{"compound": "α-Ga₄GeO₈", "method": "r²SCAN, averaged at 300 K, over all directions", "avg. mh* [m_e]": 5.31}
{"compound": "Ag₂SiSeS₂", "space_group": "Imm2, #44", "system": "(110) facet", "method": "r²SCAN+rVV10", "surface formation energy [J m⁻²]": 0.45}
{"compound": "Y₃Ga₅", "space_group": "Pnma, #62", "method": "r²SCAN+rVV10", "V/N [Å3/atom]": 20.8}
{"compound": "Tl₂MnCl₄", "space_group": "P2₁/m, #11", "system": "(10-1) facet", "method": "r²SCAN+rVV10", "VBM depth below vacuum [eV]": 5.89}
{"compound": "Mg₃Au₆Zn", "space_group": "P2₁/m, #11", "system": "(10-2) facet", "method": "DFT-r2SCAN", "remark": "on (10−2), next to Au and Mg", "r2SCAN energy of H₂ fragments coadsorbed on neighboring sites [eV]": 0.11}
{"compound": "NbWB₂", "space_group": "Amm2, #38", "system": "(111) facet", "method": "DFT-r2SCAN", "H₂ adsorption energy ΔE_ads in the molecular state from r2SCAN [eV]": -0.58}
{"compound": "tetragonal CuRh₂O₄", "system": "double counting: following, kelvin: 600", "method": "r²SCAN+DMFT at 600 K with no U on the anions, paramagnetic", "PM-state E_gap (DMFT) [eV]": 0.0, "largest instantaneous local magnetic moment along one axis from DMFT [μ_B]": 1.20}
{"compound": "BiS₂", "space_group": "C2/m, #12", "method": "r²SCAN+rVV10", "E_form [eV/atom]": -0.37}
{"compound": "Ca₂Ga₂O₅", "space_group": "Ima2, #46", "method": "r²SCAN+rVV10", "electron effective mass m* [m_e]": 0.34}
{"compound": "Ti6PtZn", "space_group": "Pm-3", "system": "(100) surface", "method": "RPBE", "RPBE adsorption energy of N [eV]": -2.64}
{"compound": "Mg₄Hg₃CdSi₈P₁₆", "space_group": "I-4, #82", "method": "r²SCANh", "computed energy gap [eV]": 2.25}
{"compound": "Ca₃Cu₂Al₇", "space_group": "R-3m, #166", "system": "(10-11) facet", "method": "DFT-r2SCAN", "surface formation energy [J m⁻²]": 1.07}
{"compound": "ScHf", "space_group": "P-6m2, #187", "method": "DFT-r2SCAN", "elongation of the Wulff shape": 1.04, "ECS flatness": 1, "weighted surface energy of the Wulff shape [J m⁻²]": 1.62, "nanoparticle formation energy (size 5 nm) [eV/atom]": 0.326, "particle sphericity from the Wulff construction": 0.96}
{"compound": "Ta₃AlN", "space_group": "Cmcm, #63", "method": "DFT-r2SCAN", "shear modulus [GPa]": 106, "modulus of elasticity [GPa]": 275}
{"compound": "Na₂CoGaO₄", "space_group": "R-3m, #166", "method": "r²SCAN+U", "Gibbs free energy of OH adsorption [eV]": 1.15, "η_OER [V]": 0.72, "reaction Gibbs energy ΔG of the OH-to-O step [eV]": 1.95, "absolute deviation of the OH* → O* reaction free energy from 1.6 eV [eV]": 0.35}
{"compound": "Mg₄PdGa", "space_group": "F-43m, #216", "system": "(331) facet", "method": "DFT-r2SCAN", "surface formation energy [J m⁻²]": 0.97}
{"compound": "SrCaMgSi2O7", "space_group": "P21", "method": "r²SCAN+rVV10", "E_form [eV/atom]": -3.28}
{"compound": "CrOF", "space_group": "Pmmn, #59", "method": "r²SCAN+U+rVV10", "layer exfoliation energy [meV Å⁻²]": 26.7}
{"compound": "Cu₄SiP₈", "space_group": "I4₁/a, #88", "system": "(100) facet", "method": "DFT-r2SCAN", "surface formation energy [J m⁻²]": 0.81}
{"compound": "Sc4TcGa", "space_group": "F-43m", "method": "DFT-r2SCAN", "V/N [Å3/atom]": 20.4}
{"compound": "beta-ZnP₂", "space_group": "P2₁/c, #14", "system": "silicon on the phosphorus site", "method": "the study of a defect (r²SCAN, against HSE06's band edges)", "defect formation energy E_f (EF at midgap, most favorable chemical potentials) [eV]": 1.28}
{"compound": "cation-ordered wurtzite Zn₃WN₄", "method": "G0W0 with spin-orbit coupling", "computed energy gap [eV]": 3.80, "measured": "band gap = 4.0 eV (powder, diffuse reflectance)"}
{"compound": "CdAlSbTe", "space_group": "Pmn2₁, #31", "method": "r²SCAN+rVV10", "density [g/cm³]": 5.11, "energy relative to the most stable decomposition products [meV/atom]": 6, "cohesive energy (E_coh) [eV/atom]": 2.96}
{"compound": "Fe₁₀AlB₃", "space_group": "Fm-3m, #225", "system": "(111) facet", "method": "DFT-r2SCAN", "surface formation energy [J m⁻²]": 2.35}
{"compound": "MgHf₂N₃", "space_group": "P-3m1, #164", "system": "(10-13) facet", "method": "DFT-r2SCAN", "electron work function [eV]": 2.86}
{"compound": "Ag2GeS3", "space_group": "Cmc21", "method": "DFT-r2SCAN", "remark": "without LO-TO splitting", "highest optical phonon frequency at Γ [1/cm]": 415}
{"compound": "Y₆BiSe₄", "space_group": "Cmcm, #63", "method": "r²SCAN+rVV10", "incompressibility [GPa]": 77}
{"compound": "La₃ScO₆", "space_group": "R-3, #148", "system": "sulfur at an interstitial site", "method": "r²SCAN, against HSE06's band edges", "donor energy level below the bottom of the conduction band [eV]": 3.71, "acceptor charge transition level referenced to the VBM [eV]": 3.14, "ionization energy of the deepest defect level, measured from the nearer band edge [eV]": 2.50}
{"compound": "NbGaSi", "space_group": "Fdd2", "method": "DFT-r2SCAN", "total magnetic moment per atom [μ_B/atom]": 0.00}
{"compound": "Zn₁₅CoW₈O₃₂", "space_group": "P1, #1", "method": "r²SCAN+U", "remark": "the magnetic order is undecided", "max. atomic moment [μ_B]": 2.47, "magnetization [T]": 0.05, "energy of the lowest non-ferromagnetic order relative to the ferromagnetic state [meV per magnetic atom]": -1}
{"compound": "La₉Al₃N₂", "space_group": "P-3m1, #164", "method": "DFT-r2SCAN", "E_form [eV/atom]": -0.66}
{"compound": "Sr3Sn2O7", "space_group": "Cmcm", "method": "HSE06 with spin-orbit coupling where it matters, over all directions", "electron effective mass m* [m_e]": 0.41}